DFT results

According to PW91, Y₂HfZrO₇ in Cm, monoclinic (using the Y₂HfGeO₇ cell parameters) has an electron effective mass m* of 0.51 m₀. According to PBE, B₃NPAs in P3m1, trigonal has an electron effective mass m* of 0.32 m₀. According to GFN1-xTB (tight binding), GeSi₂N₄ in Pm, monoclinic (biaxially strained by -1.2% in the (100) plane) has an electron effective mass m* of 1.23 m₀. According to LDA, Ta₃NbO₁₀ in Amm2, orthorhombic has an electron effective mass m* of 0.85 m₀. According to WC, Pb₂ZnO₃ in C2/m, monoclinic (using the Sn₂ZnO₃ cell parameters) has an electron effective mass m* of 0.34 m₀. At the PBE level, rhombohedral BiFeO3 in R3c (-1.5% biaxial strain in the (0001) plane) (remark: doubtful) shows an electron effective mass m* of 6.76 m₀. At the r2SCAN level, ZnSnO₂ in Imma, orthorhombic shows an electron effective mass m* of 0.25 m₀. At the PBEsol level, cubic SrTiO₃ shows an electron effective mass m* of 0.54 m₀. Experiment gives it an electron mass of 1.5 mₑ (a cyclotron mass, at a low temperature, by quantum oscillations, on electron-doped single crystals). At the SCAN level, Ba₂TiSnO₆ in P4/mmm, tetragonal (biaxially strained by -2% in the (110) plane) (remark: doubtful) shows an electron effective mass m* of 1.70 m₀. According to GLLB-SC, a sheet of SnMgO2 (+2% biaxial strain in its plane) (remark: doubtful) has an electron effective mass m* of 0.38 m₀. According to r2SCAN+D4, Al₂SeS in P-6m2, hexagonal (biaxially strained by +1.5% in the (0001) plane) has an electron effective mass m* of 0.72 m₀. According to r2SCAN+D3(BJ), Mo2S3Te in P3m1 (-3% biaxial strain in the (0001) plane) has an electron effective mass m* of 0.54 m₀. At the PBEsol level, cubic BaTiO₃ in Pm-3m, cubic shows an electron effective mass m* of 0.55 m₀. As measured, BaTiO3 (P4mm) has an electron mass of 6.5 m_e (n-type). At the PBEsol level, 3C-GaP shows an electron effective mass m* of 0.32 m₀. In the lab, it shows an electron mass of 0.34 m_e (zincblende). According to GLLB-SC, GaAl3P2As2 in Pm (remark: doubtful) has an electron effective mass m* of 0.23 m₀. According to vdW-DF-cx, Ca₂SrP₂O₈ in R-3m, rhombohedral (uniaxially strained by +3.6% along [0001]) has an electron effective mass m* of 1.63 m₀.